Calculated properties

With GGA-PBEsol, we obtain for orthorhombic gallium(III) selenide (remark: without LO-TO splitting) a highest-frequency Γ mode without LO–TO splitting of 275 cm^-1. With GGA-PBEsol, we obtain for PdGe (palladium monogermanide) (P4/nmm) a bulk resistivity at room temperature of 10.2 μΩ cm. Experiment gives PdGe (Pnma) a resistivity of 30 μΩ cm (film, 295 K). Calculations on Sn3InO (Pm-3m) with DFT-LDA yield a lowest Γ-point phonon frequency excluding acoustic modes (imaginary reported as negative) of -147.1 cm^-1. Calculations on MgLa2InN (P4/mmm) with GGA-PBEsol yield a bulk elastic modulus of 73 GPa.